Simulation summary

hexagonal Hg (space group #191), under uniaxial strain of +1.6% in the [0001] direction, other dimensions fixed by PBE+D3 => calculated energy band gap 0.00 eV [lab value: unstrained Hg (solid): band gap = 0 eV (a metal, no gap)]
orthorhombic HfCoPtSi₂ (space group #67), lattice parameters set to HfCoNiSi₂ values by r2SCAN => calculated energy band gap 0.00 eV
monoclinic AgAlAs₂P₂ (space group #5), at a pressure of 0.5 GPa by PBE => calculated energy band gap 0.93 eV
monoclinic MnZnS₂ (space group #8) by HSE06 => calculated energy band gap 3.21 eV
monoclinic AuCuSi₄Sn₄ (space group #5) by PBE => calculated energy band gap 0.00 eV
Pb3C2Ge (space group P3m1), +3% uniaxial strain along [0001] by r²SCAN+rVV10 => calculated energy band gap 0.00 eV
trigonal K₂PtC₂ (space group #164) by GW (G₀W₀@PBE) => calculated energy band gap 1.34 eV
WRe (space group R-3m), at 16 GPa by LDA => calculated energy band gap 0.00 eV
trigonal La₂YLuO₆ (space group #156), -2.25% (0001) biaxial strain, out-of-plane dimension fixed by B3LYP => calculated energy band gap 6.12 eV
orthorhombic YScGaN₃ (space group #44), at a pressure of 15 GPa by LDA => calculated energy band gap 0.72 eV
B2 RbI, +1% (001) biaxial strain by HSE06@PBE => calculated energy band gap 4.38 eV [lab value: unstrained RbI (rocksalt, Fm-3m): band gap = 6.1 eV]
cubic BaCaZr₂O₆ (space group #225) by PBEsol => calculated energy band gap 3.22 eV
monoclinic NbMo₃C₂N₂ (space group #6) by BLYP => calculated energy band gap 0.00 eV
Sc3InN4 (space group P4/mmm), +1% uniaxial strain along [100] by PBEsol => calculated energy band gap 0.20 eV
tetragonal TiTaRu₂ (space group #123), under uniaxial strain of -0.5% in the [001] direction by PBEsol => calculated energy band gap 0.00 eV
tetragonal MgZn₄S₅ (space group #119), lattice parameters set to CdZn₄S₅ values by PBE => calculated energy band gap 2.09 eV
monoclinic K₂S₂O₄ClF (space group #6), under uniaxial strain of -3% in the [100] direction by HSE06@PBE => calculated energy band gap 2.57 eV
Cd2SeTe (space group P-4m2), -2.4% biaxial strain in the (001) plane by HSE06@PBE => calculated energy band gap 1.16 eV
monoclinic PtNi₃GeSi₃ (space group #6), +2.4% (001) biaxial strain by PBE => calculated energy band gap 0.00 eV
rhombohedral Li₄TaCo₃O₈ (space group #166), under uniaxial strain of -1.5% in the [0001] direction by PBEsol => calculated energy band gap 0.00 eV
trigonal S (space group #152), +1.6% (112̄0) biaxial strain by HSE06@PBE => calculated energy band gap 2.59 eV [lab value: unstrained S (Fddd): band gap = 2.65 eV (298 K)]
wurtzite CdTe (space group P63mc) by PBEsol0 => calculated energy band gap 2.26 eV [lab value: CdTe (P63mc): band gap = 1.47 eV (film, UV-Vis absorption)]
monoclinic Nb₂W₂SSe₇ (space group #6) by LDA => calculated energy band gap 0.00 eV
monoclinic ZrPtS₄ (space group #10), under uniaxial strain of +2% in the [001] direction by PBEsol => calculated energy band gap 0.48 eV